First-principles data

At the PET-OMat-S (machine-learned potential) level, c-boron nitride (+2.4% uniaxial strain along [110]) shows an atomic volume of 6.1 Å³/atom. In experiments on unstrained BN (F-43m), the volume is 5.91 Å³/atom (diffraction).